WC gives GaCuS₂ (P3m1) (remark: without LO-TO splitting) a highest zone-center phonon of 391 cm⁻¹. In the lab, GaCuS2 (chalcopyrite, I-42d) shows a highest zone-centre phonon of 372 cm⁻¹ (Raman spectroscopy).
PBE gives Na₃TaSe₄ (I4̄3m) (remark: without LO-TO splitting) a highest zone-center phonon of 257 cm⁻¹.
GFN1-xTB (tight binding) predicts that InGa2N3 (I-4m2) (-1% biaxial strain in the (001) plane) (remark: without LO-TO splitting) has a highest zone-center phonon of 478 cm⁻¹.
PET-MAD-S 1.6 (machine-learned potential) gives SiGe (R3m) (remark: without LO-TO splitting) a highest zone-center phonon of 462 cm⁻¹. When Si0.5Ge0.5 (diamond-type random alloy, Fd-3m) is measured, the highest zone-centre phonon is 490 cm⁻¹ (film, 300 K, Raman scattering).
SevenNet-0 (machine-learned potential) gives SiCO₄ (P2₁) (remark: without LO-TO splitting) a highest zone-center phonon of 1234 cm⁻¹.
PBEsol gives a two-dimensional structure of molybdenum diselenide (MoSe₂) (+1% uniaxial strain along a shortest lattice vector) (remark: without LO-TO splitting) a highest zone-center phonon of 354 cm⁻¹.
PET-MAD-S 1.6 (machine-learned potential) predicts that ordered Cd₀.₇₅Zn₀.₂₅Se (Cm) (remark: without LO-TO splitting) has a highest zone-center phonon of 209 cm⁻¹.
PBEsol gives potassium lutetium sulfide (KLuS₂) (R3̄m) (at 1 GPa) (remark: without LO-TO splitting) a highest zone-center phonon of 288 cm⁻¹. Measurements on KLuS2 (R-3m) at ambient pressure find a highest zone-centre phonon of 287 cm⁻¹ (single crystal, 300 K, Raman).